Calculated properties

* K10Zn4Ge4S17 (I-4m2): HSE06 calculated Eg 3.2 eV; vs measured: K10Zn4Ge4S17 (cubic): band gap 3.16 eV
* Sc6In4S13 (C2/m): r2SCAN calculated Eg 1.6 eV
* orthorhombic I TiO2: HSE06+D3 calculated Eg 3.7 eV; vs measured: band gap 3.2 eV (brookite)
* TaOCl3 (P42/mnm): HSE06 calculated Eg 4.2 eV
* B1 PbS: HSE06 calculated Eg 0.8 eV; vs measured: band gap 0.41 eV (cubic, 298 K)
* BaIn2O3 (P6322): TASK calculated Eg 2.2 eV
* HfRhBi (P63mc): r2SCAN+rVV10 calculated Eg 0.0 eV
* KInGe3Si2 (Cmc21): HSE06 calculated Eg 0.2 eV
* Be5Ge2N6 (C222): HSE06 calculated Eg 4.5 eV
* ordered Hg0.25Cd0.5Zn0.25Sb (P21): HSE06 calculated Eg 0.3 eV
* SrSiO3 (Pm-3m): HSE06 calculated Eg 4.7 eV
* LaGaGeO5 (P-1): r2SCAN calculated Eg 4.0 eV
* GeS2 (Cmc21): DD-r2SCANH with spin-orbit coupling calculated Eg 2.9 eV; vs measured: GeS2 (amorphous, glass): optical gap 3.2 eV (approximate)
* Ta3Nb2C4N (C2/m): r2SCAN calculated Eg 0.0 eV
* ordered Cs0.875Li0.125Pb (Pa-3): HSE06 calculated Eg 1.3 eV
* HgIn2Se4 (Fd-3m): r2SCAN+rVV10 calculated Eg 0.0 eV; vs measured: HgIn2Se4 (I-4): band gap 1.58 eV (experimental column of Table 2)
* Cs7CuPb8 (Pa-3): HSE06 calculated Eg 0.9 eV
* K14Cu12O13 (Pm-3m): r2SCAN+U calculated Eg 0.8 eV
* CuBe4 (I4/m): r2SCAN calculated Eg 0.0 eV
* Be2GeSiP4 (Pc): evGW0 calculated Eg 2.1 eV
* HeB12 (R-3m): r2SCAN calculated Eg 1.5 eV
* ordered NiGe0.25Si0.75 (Pm): r2SCAN calculated Eg 0.0 eV
* BeSi3B21As3 (P1): HSE06 calculated Eg 2.3 eV
* PbSn2GeTe4 (Cm): r2SCAN+rVV10 calculated Eg 0.5 eV